DFT results

| crystal | space group | case | functional | remark | result | experiment |
|---|---|---|---|---|---|---|
| SrCdBiF | P4/nmm | - | GGA-PBEsol | - | density 7.455 g/cm³; mean distance to the nearest neighbour 2.754 Å; lattice constant a 4.484 Å; lattice constant c 9.485 Å; mean distance from the Bi site to its 4 nearest neighbours 2.964 Å | - |
| Pb2CdWO6 | Imm2 | - | r²SCAN | - | density 8.964 g/cm³; mean distance to the nearest neighbour 2.034 Å; lattice constant a 6.184 Å; lattice constant c 5.950 Å; mean distance from the Pb site to its 5 nearest neighbours 2.596 Å | - |
| MgCd<sub>3</sub>O<sub>4</sub> | P3m1, no. 156 | - | GGA-PBEsol | - | density 5.804 g/cm³; mean distance to the nearest neighbour 2.109 Å; lattice constant a 3.507 Å; lattice constant c 11.43 Å; mean distance from the Cd site to its 4 nearest neighbours 2.181 Å | - |
| Zn<sub>4</sub>S<sub>2</sub>SeTe | P3m1, no. 156 | ordered, space group P3m1, 10% unlike pairs | GGA-PBE | - | density 4.747 g/cm³; mean distance to the nearest neighbour 2.424 Å; lattice constant a 4.031 Å; lattice constant c 26.46 Å | - |
| face-centered cubic niobium metal | - | - | GGA-PBEsol | - | density 8.538 g/cm³; mean distance to the nearest neighbour 2.945 Å; lattice constant a 4.165 Å; mean distance from the Nb site to its 12 nearest neighbours 2.945 Å | Nb (Im-3m): density = 8.57 g/cm³ (at STP) |
| CoZn<sub>13</sub> | C2/m, no. 12 | - | GGA-PBEsol | - | density 7.870 g/cm³; mean distance to the nearest neighbour 2.523 Å; lattice constant a 10.55 Å; lattice constant b 7.400 Å; lattice constant c 5.012 Å; β of the conventional cell 101.5 ° | a = 13.306, b = 7.535, c = 4.992 Å (on the paper's own axes) |
| Sn<sub>3</sub>ZnS<sub>4</sub> | P3m1, no. 156 | - | r²SCAN | - | density 3.730 g/cm³; mean distance to the nearest neighbour 2.521 Å; lattice constant a 3.787 Å; lattice constant c 19.71 Å; mean distance from the Sn site to its 4 nearest neighbours 2.910 Å | - |
| SnGe<sub>2</sub>Se<sub>3</sub> | P-3m1, no. 164 | - | GGA-PBE | - | density 5.721 g/cm³; mean distance to the nearest neighbour 2.871 Å; lattice constant a 4.087 Å; lattice constant c 10.05 Å; mean distance from the Se site to its 6 nearest neighbours 2.895 Å | - |
| Ga<sub>4</sub>Se<sub>3</sub>S | P3m1, no. 156 | - | PBE+D3(BJ) | doubtful | density 4.789 g/cm³ | - |
| PbCdGeSe<sub>4</sub> | I-4, no. 82 | - | GGA-PBEsol | - | density 5.544 g/cm³; mean distance to the nearest neighbour 2.496 Å; lattice constant a 6.770 Å; lattice constant c 9.254 Å; mean distance from the Se site to its 3 nearest neighbours 2.659 Å | - |
| SrAg<sub>2</sub>As<sub>2</sub> | I4/mmm, no. 139 | - | GGA-PBE | - | density 6.616 g/cm³; mean distance to the nearest neighbour 2.817 Å; lattice constant a 4.406 Å; lattice constant c 11.72 Å; mean distance from the Ag site to its 4 nearest neighbours 2.735 Å | - |
| Sc<sub>4</sub>GaN<sub>5</sub> | I4/mmm, no. 139 | - | GGA-PBE | - | density 4.736 g/cm³; mean distance to the nearest neighbour 2.198 Å; lattice constant a 3.171 Å; lattice constant c 22.29 Å; mean distance from the Ga site to its 6 nearest neighbours 2.220 Å | - |